Simulation summary

Task: estimate the GFN1-xTB (tight binding) result for WMoS2Se2 (space group P3m1) (biaxially strained by +3% in the (0001) plane).
Answer: computed Eg (direct) 0.991 eV
In experiments on WMoS2Se2 (alloy, P63/mmc), the optical gap is 1.74 eV (nanostructure, UV-Vis absorbance).